According to r²SCAN, triclinic Rb₃ZnF₆ (space group P-1) has a formation enthalpy of -2.58 eV/atom.
According to GGA-PBEsol, monoclinic Sr₄CaCdO₆ (space group C2/m) has a formation enthalpy of -2.54 eV/atom.
When unstrained GaAs (F-43m) is measured, the highest zone-centre phonon is 269 cm⁻¹ (far-infrared ellipsometry). At the PET-OMat-S (machine-learned potential) level, gallium(III) arsenide (+2.25% shear strain between [110] and [001]) (remark: without LO-TO splitting) shows an ω_max(Γ) of 255 cm⁻¹.
According to PBEsol0, Mg2TeSe (space group P4/mmm) has a computed band gap of 2.03 eV.
According to r2SCAN+rVV10, tetragonal Rb₂AgF₅ (space group P4/mmm) has a formation enthalpy of -2.16 eV/atom.
According to r2SCAN+D3(BJ), triclinic TiTeSe₂S₂ (space group P-1) (remark: without LO-TO splitting) has an ω_max(Γ) of 321 cm⁻¹.
According to HSE12s, orthorhombic MgScInSi (space group Pmmm) has a computed band gap of 0.00 eV.
At the GGA-PBEsol level, rhombohedral BeHg₄SSe₄ (space group R3m) shows a cell volume per atom of 25.6 Å³ per atom.